Computed values

When HfSiC₂ in Pmc2₁, #26 is calculated with HSE06 hybrid DFT (remark: doubtful: it includes the strain energy of another functional's geometry), the enthalpy of formation is -0.22 eV atom⁻¹.
When Zr₂BTe in R3̄m, #166 is calculated with PET-OMat-S (machine-learned potential) (remark: without LO-TO splitting), the highest phonon wavenumber at q = 0 (without LO–TO splitting) is 493 cm⁻¹.
We ran r2SCAN meta-GGA on Lu₁₀PN in P2/m, #10 (remark: without LO-TO splitting) and found that its highest phonon wavenumber at q = 0 (without LO–TO splitting) is 422 cm⁻¹.
We ran r2SCAN meta-GGA on Na₂TlInCl₄ in P2/m, #10 and found that its mean atomic volume is 27.0 Å³/atom.
We ran HSE06 hybrid DFT on Al₃BAs₃Sb in P3m1, #156 (with the lattice vectors of Al₃BP₃Sb) and found that its density of states within about 0.2 eV of the Fermi energy is 0.042 states/eV per atom.
When CsWBr₆ in R3̄m, #166 is calculated with DFT-LDA, the density of states within about 0.2 eV of the Fermi energy is 1.010 states/eV per atom.
We ran rev-vdW-DF2 on CdBeSSe in P4̄m2, #115 and found that its m_e* is 0.18 m_e.
We ran HSE06 hybrid DFT on MgMn₂Hg₂Te₅ in Imm2, #44 (with the lattice vectors of MgCd₂Hg₂Te₅) and found that its maximum atom-resolved spin moment is 4.689 μ_B.
When KIrSe₂ in P3̄m1, #164 is calculated with GGA-PBEsol (remark: doubtful), the average electronic part of the relative permittivity is 10.36 and the directionally averaged long-wavelength refractive index is 3.219.
We ran PET-OMat-S (machine-learned potential) on In₄N₃As in P3m1, #156 (remark: without LO-TO splitting) and found that its highest phonon wavenumber at q = 0 (without LO–TO splitting) is 507 cm⁻¹.
We ran rev-vdW-DF2 on Rb2AgSb in Cmcm and found that its m_e* is 0.36 m_e.
We ran SevenNet-0 (machine-learned potential) on CuSiAsS in R3m, #160 and found that its second-order elastic constant C44 is 20.92 GPa, its Poisson's ratio (Voigt–Reuss–Hill average) is 0.350, its polycrystalline longitudinal sound velocity is 4.857 km/s, its transverse sound velocity v_t of the polycrystalline aggregate is 2.334 km/s and its Debye temperature (elastic) is 290.2 K.
We ran GGA-PBEsol on zinc-blende AlAs in F4̄3m, #216 ((110) biaxial strain, ε = +1.5%) and found that its mean atomic volume is 23.4 Å³/atom. Experimentally, unstrained AlAs (F-43m) has a volume of 22.67 Å³/atom (diffraction).
When Tl₃TaS₄ in I4̄3m, #217 is calculated with WC, the calculated VBM–CBM gap is 2.34 eV. In the lab, Tl3TaS4 (I-43m) shows an optical gap of 2.6 eV (optical transmittance edge).
When Au₂RuBr₆ in R3̄, #148 (with the lattice vectors of Ag₂RuBr₆) is calculated with TM, the total magnetic moment per atom is 0.20 Bohr magnetons per atom.
When Hf2Ir in I4/mcm is calculated with GAM, the density of states within about 0.2 eV of the Fermi energy is 1.368 states/eV per atom.
When Ta2W2Ti in C2/m is calculated with HSE06 hybrid DFT (remark: without LO-TO splitting), the highest phonon wavenumber at q = 0 (without LO–TO splitting) is 221 cm⁻¹.
We ran PET-OMat-S (machine-learned potential) on CoRu₇ in Fm3̄m, #225 (remark: without LO-TO splitting) and found that its highest phonon wavenumber at q = 0 (without LO–TO splitting) is 191 cm⁻¹.
We ran r2SCAN meta-GGA on BeZn₄S₃Te₂ in R3m, #160 ((101̄0) biaxial strain, ε = +1%) and found that its mean atomic volume is 22.3 Å³/atom.
When Cu₃Si₂ in R3̄m, #166 (+2.25% [0001]/[11̄00] shear strain) is calculated with GGA-PBEsol, the lowest Γ-point phonon frequency excluding acoustic modes (imaginary reported as negative) is 84.91 cm⁻¹.
We ran PET-OMat-S (machine-learned potential) on Fe2Co2PtNi in P4/mmm and found that its mean atomic volume is 12.1 Å³/atom.
We ran r2SCAN+rVV10 on corundum-type V2O3 in R-3c and found that its enthalpy of formation is -2.69 eV atom⁻¹. As measured, it has a formation enthalpy of -1218.8 kJ/mol (hexagonal, 298 K).
We ran GGA-PBEsol on GaAl₂Sb₃ in I4̄m2, #119 (under 1 GPa) (remark: without LO-TO splitting) and found that its highest phonon wavenumber at q = 0 (without LO–TO splitting) is 340 cm⁻¹.
We ran GGA-PBEsol on BeAg2I4 in I-42m and found that its second-order elastic constant C33 is 27.20 GPa, its second-order elastic constant C44 is 11.22 GPa, its Poisson's ratio (Voigt–Reuss–Hill average) is 0.326, its polycrystalline longitudinal sound velocity is 2.289 km/s, its transverse sound velocity v_t of the polycrystalline aggregate is 1.163 km/s and its Debye temperature (elastic) is 120.5 K.